DFT results

GaTe, sheet by PBEsol => ionization potential (IP) 5.4 eV
triclinic H2O3Se (No. 1) by rev-vdW-DF2 => electron effective mass 1.18 mₑ
monoclinic Al2In2S3Se (No. 6), biaxially strained by +1.5% in the (010) plane by GW (G0W0@PBE) => calculated band gap 2.1 eV
WHfS2Se2 (P3m1), on the lattice of WMoS2Se2 by LDA => density of electronic states g(E) within roughly 0.2 eV on either side of the Fermi level 0.288 states/eV per atom
orthorhombic Ge2MoNbSi2 (No. 22) by PBE => E_f -0.3 eV per atom
Ag2CuHgAs2S6 (P1) by PET-OMat-S (machine-learned potential) => lowest zone-center optical phonon frequency (negative if imaginary) 25.00 cm⁻¹
trigonal Te2Zr (No. 164) by PBE+D3(BJ) => E_f -0.9 eV per atom [observed: formation enthalpy = -294.1 kJ/mol (powder, 298.15 K, fluorine combustion calorimetry)]
trigonal AlGaInSb3 (No. 156), under biaxial strain of +1.5% in the (0001) plane, other dimensions fixed by PBE0 => calculated band gap 0.0 eV
trigonal CuILuN (No. 156) by PBEsol => calculated band gap 1.2 eV
monoclinic SeTe2Zn3 (No. 12) by PET-MAD-S 1.6 (machine-learned potential) => lowest zone-center optical phonon frequency (negative if imaginary) -73.19 cm⁻¹
cubic BaO3Ti (No. 221), biaxially strained by -1.6% in the (001) plane by PET-MAD-S 1.6 (machine-learned potential) => strain energy per atom 7.166 meV atom⁻¹, average in-plane normal stress (+ tensile, − compressive) -5.795 GPa
InGa3Al2Sb6 (Cm) by r2SCAN => calculated min. direct gap 0.451 eV